Simulation summary

cubic AlAs(110) surface, 4.1 Å film | hybrid DFT (HSE06) | ionization potential: 6.13 eV [experiment: AlAs (F-43m): ionisation energy = 6 eV]
ordered Mg0.5Cd0.25Zn0.25O (space group Cm), neutral missing O atom (site 2 of 8), 32-atom cell, from the pure elements | PW91 (remark: doubtful: it includes the strain energy of another functional's geometry) | formation energy: 4.38 eV
ordered Mg0.6Zn0.4O (space group Immm) | WC | computed band gap: 2.27 eV
MgGeCSe (space group Pmm2) | DFT (PBEsol) | volume: 18.1 Å³ per atom
In2S3 (space group R-3c), (0001) surface, 11.6 Å film | DFT (LDA) | computed smallest direct gap: 0.767 eV [experiment: bulk In2S3 (β, tetragonal, spinel type, I41/amd): smallest direct gap = 2.03 eV]
yttrium chloride YCl (space group R-3m), ultrathin sheet, 3 layers | PBE+D3(BJ) | computed band gap: 0.00 eV
1T-TiSe2 (space group P-3m1) | DFT (PBEsol) | density of states within about 0.2 eV of the Fermi level: 0.326 states/eV per atom | mean Fermi velocity: 4.286 10⁵ m/s
C54 TiGe2 (space group Fddd), (001) surface, 10.9 Å film | optB88-vdW (remark: doubtful: it includes the strain energy of another functional's geometry) | surface energy: 1.55 J/m²
intermetallic Ta3Fe (space group Fm-3m), vanadium substitutional on Ta (next to 4 Fe and 4 Ta), 1 in 24 | DFT (r2SCAN) | density of states within about 0.4 eV of the Fermi level: 0.754 states/eV per atom
rhombohedral WS2, ultrathin sheet, 1 layer | optB88-vdW | computed band gap: 1.93 eV [experiment: WS2 (R3m): optical gap = 2.02 eV (film, 1 layer, photoluminescence band centre)]
ordered InSb0.75As0.25 (space group P-43m), neutral missing In atom, 32-atom cell, from the pure elements | DFT (PBEsol) | formation energy: 2.39 eV
quaternary Heusler SnNiCoMn, neutral antisite Sn on the Co sublattice, 32-atom cell, from the pure elements | revPBE (remark: doubtful: it includes the strain energy of another functional's geometry) | formation energy: 3.12 eV
CaPd2As2, (100) film, about 9 Å thick (on the ordered crystal's own axes) | DFT (PBEsol) | work function: 4.19 eV
ordered In0.75Al0.25P(11-20) surface (space group P3m1), 10.2 Å film | DFT (PBEsol) | electron affinity: 3.92 eV
InGa2Al2As4P (space group Cm) | DFT (PBE) | density: 4.406 g/cm³ | mean distance to the nearest neighbour: 2.464 Å | lattice constant a: 13.52 Å | lattice constant b: 4.082 Å | lattice constant c: 10.01 Å | β of the conventional cell: 119.3 °
orthorhombic FeB4(010) surface, 10.5 Å film | PET-OMat-S (machine-learned potential) | surface energy: 3.78 J/m²
ZnSiN2 (space group R3m), Ga substitutional on Si, 1 in 7 | PBEsol+D3(BJ) | computed widest gap near the Fermi level: 1.008 eV | computed gap between filled and empty levels: 0.000 eV
PAsO4 (space group Pnma) | rev-vdW-DF2 | mean electron effective mass: 1.17 electron masses
InScGe2O7 (space group C2) | DFT (r2SCAN) (remark: doubtful: it includes the strain energy of another functional's geometry) | formation energy: -2.31 eV per atom
fct PtCo(110) surface, 5.6 Å film | DFT (PBEsol) | work function: 5.25 eV
intermetallic RuNi2Cu2(001) surface (space group C2/m), 4.1 Å film | DFT (PBEsol) | computed band gap: 0.00 eV
Ge3N4 (space group I-43d) | DFT (PBEsol) | density: 5.766 g/cm³ | mean distance to the nearest neighbour: 1.848 Å | lattice constant a: 6.808 Å | mean distance from Ge to its 4 nearest neighbours: 1.848 Å [experiment: Ge3N4 (hexagonal): density = 5.25 g/cm³ (powder, 298 K)]
intermetallic LiPd2Cu (space group Fm-3m) | DFT (PBEsol) | volume: 12.9 Å³ per atom
ordered PbMo0.5W0.5O4 (space group I-4) | DFT (PBEsol) | formation energy: -1.90 eV per atom
Ta3MoSe8 (space group P1), neutral Se vacancy (site 4 of 8), 24-atom cell, from the pure elements | PBE+D3(BJ) | formation energy: 2.70 eV
chalcopyrite ZnGeAs2 (space group I-42d), (110) surface, 8.1 Å film | DFT (PBE) | electron affinity: 4.51 eV [experiment: ZnGeAs2 (chalcopyrite, I-42d): electron affinity = 4.2 eV]
intermetallic CuAuSn, (001)-oriented slab, about 13 Å thick, with In for the outermost Sn | AM05 (remark: doubtful) | density of states within about 0.2 eV of the Fermi level: 0.414 states/eV per atom
ordered Sn0.75Ge0.25S2 (space group P2/m), ultrathin sheet, 1 layer | PBE0@PBE | computed band gap: 2.73 eV
tungsten molybdenum silicide W2MoSi6 (space group C222) | DFT (PBEsol) | volume: 13.3 Å³ per atom
NbWMo2S8 (space group P3m1) | GFN1-xTB (tight binding) | density of states within about 0.4 eV of the Fermi level: 0.236 states/eV per atom
ordered Na0.5Li0.5Ga4(010) surface (space group C2/m), 8.4 Å film | DFT (PBEsol) | work function: 3.93 eV
γ-GaSe | HSE06@PBE | computed smallest direct gap: 1.395 eV [experiment: band gap = 2.0 eV]